We ran SevenNet-0 (machine-learned potential) on AgCuAl (P3m1) and found that its enthalpy of formation is -0.06 eV/atom. We ran PET-MAD-S 1.6 (machine-learned potential) on P2SZr2 (P-3m1, trigonal) and found that its wavenumber of the lowest-lying optical phonon at the Brillouin zone centre (negative if imaginary) is 11.21 cm-1. When AsGaIn2P2 (I-4m2, tetragonal) is calculated with PET-OMAD-S (machine-learned potential), the compression modulus is 65 GPa. We ran PET-OMAD-S (machine-learned potential) on Al2NbRu3 (P4/mmm, tetragonal) (remark: without LO-TO splitting) and found that its highest Γ-point phonon frequency is 376 cm-1. When γ-magnesium orthogermanate (biaxial ε_∥ = +0.75%, (001) plane) is calculated with AM05, the CBM effective mass is 0.31 m_0. When B27 titanium monosilicide is calculated with DFT-PBEsol, the DOS near E_F (about ±0.2 eV) is 0.298 states/eV per atom. As measured, KS2Y (R-3m) has a volume of 25.54 Å³/atom (293 K, diffraction). When KS2Y (R-3m, rhombohedral) is calculated with DFT (LDA), the cell volume per atom is 24.0 Å³ per atom. When AlCMoW (P3m1, trigonal) (fixed WMoCSi cell) is calculated with DFT-r2SCAN, the resistivity ρ at 300 K is 34.8 μΩ·cm. We ran PW91 on BaMg2Sb2 (P-3m1, trigonal) (biaxial ε_∥ = -1.6%, (0001) plane) and found that its calculated bandgap energy is 0.86 eV. When I4LiRb3 (Pm-3m, cubic) is calculated with DFT-PBEsol, the average ε_∞ is 3.055, the long-wavelength refractive index n_∞ averaged over polarisation directions is 1.748 and the optical anisotropy Δn (n_e − n_o) is 0.000. When InAlNSb (R3m) is calculated with MACE-MPA-0 (machine-learned potential) (remark: without LO-TO splitting), the highest Γ-point phonon frequency is 606 cm-1. As measured, SrO (halite, Fm-3m) at ambient pressure has a bulk modulus of 91 GPa (298 K, isothermal). We ran DFT-PBEsol on rock-salt strontium oxide (Fm-3m, cubic) (9 GPa) and found that its compression modulus is 133 GPa. When NaHF2 (R-3m) is measured, the volume is 11.98 Å³/atom (diffraction). When sodium bifluoride (R-3m, rhombohedral) is calculated with DFT-PBEsol, the cell volume per atom is 11.9 Å³ per atom. When Mg3O4Zn (P4/mmm, tetragonal) (biaxial ε_∥ = -1.6%, (001) plane) is calculated with DFT-r2SCAN, the elastic strain energy is 5.459 meV per atom and the mean in-plane normal stress in the tension-positive convention is -5.821 GPa. We ran DFT-PBEsol on GaN2Y (P3m1, trigonal) (remark: doubtful) and found that its ε(0) is 14.3. When GeTe (R3m) at ambient pressure is measured, the shear modulus is 20 GPa (resonant ultrasound spectroscopy at room temperature) and the Young's modulus is 50.9 GPa (resonant ultrasound spectroscopy at room temperature). We ran DFT-PBEsol on alpha-germanium telluride (R3m, rhombohedral) (1 GPa) and found that its G_Hill is 36.73 GPa, its Young's modulus (Voigt–Reuss–Hill average) is 88.42 GPa, its elastic modulus C11 is 114.0 GPa, its elastic modulus C12 is 21.16 GPa and its elastic modulus C13 is 30.60 GPa. When rock-salt strontium sulfide is calculated with PBE+D3(BJ), the hole conductivity effective mass (directional harmonic mean) is 0.532 m_0. We ran DFT-PBEsol on calcium fluoride (Fm-3m, cubic) (biaxial ε_∥ = -1%, (001) plane) and found that its hole conductivity effective mass (directional harmonic mean) is 1.870 m_0, its elastic strain energy is 2.141 meV per atom and its mean in-plane normal stress in the tension-positive convention is -1.915 GPa. We ran DFT-PBE on titanium orthosilicate (I-4m2, tetragonal) and found that its isotropic Poisson ratio (VRH) is 0.394, its polycrystalline longitudinal sound velocity is 8.812 km/s, its polycrystalline shear wave velocity is 3.693 km/s and its θ_D from the mean sound velocity is 450.8 K. When BaS (NaCl structure, Fm-3m) at ambient pressure is measured, the smallest direct gap is 3.94 eV (2 K, at X). When B1 barium sulfide (1.5 GPa) is calculated with HSE06@PBE, the calculated direct gap E_g,dir is 3.067 eV. Experimentally, Ir3Si (I4/mcm) has a formation enthalpy of -36.7 kcal/mol (298 K). When Ir3Si (Pm-3m) is calculated with AM05, the enthalpy of formation is -0.20 eV/atom. When MgO2Zn (R-3m, rhombohedral) (biaxial ε_∥ = -1.5%, (11-20) plane) is calculated with PET-OMAD-S (machine-learned potential), the cell volume per atom is 9.4 Å³ per atom. When YScN2 (P-4m2) (on the lattice of YGaN2) is calculated with PBE0, the calculated direct gap E_g,dir is 3.881 eV. We ran DFT (LDA) on Be4Se3Te (P-43m, cubic) (remark: doubtful: it includes the strain energy of another functional's geometry) and found that its enthalpy of mixing ΔH_mix from the F-43m end members BeTe and BeSe is 26.02 meV per atom.